Computed values

| formula | symmetry | functional | cell volume per atom [Å³/atom] | measured |
|---|---|---|---|---|
| LiScH | P4/nmm | r²SCAN | 16 | - |
| PbCl2 | P4/nmm | r²SCAN | 27 | PbCl2 (Pnma): volume = 25.91 Å³/atom (diffraction) |
| Li6Tl2P | P-3m1 | r²SCAN | 17 | - |
| WZn7 | Fm-3m | r²SCAN | 14 | - |
| ThIrSb | F-43m | r2SCAN+rVV10 | 25 | - |
| BaTi4S8 | R-3m | r²SCAN | 24 | - |
| YCuAl | P-62m | r²SCAN | 19 | - |
| RbCu3Cl4 | I222 | r²SCAN | 25 | - |
| CuBr-IV | - | HSE06+D3 | 21 | CuBr (F-43m): volume = 23.03 Å³/atom (diffraction) |
| Ba3TeO6 | C2/c | r²SCAN | 17 | - |
| Li6NBr3 | Fm-3m | r2SCAN+D4 | 18 | volume = 17.59 Å³/atom (diffraction) |
| NiAs-type TiAs | - | r²SCAN | 18 | - |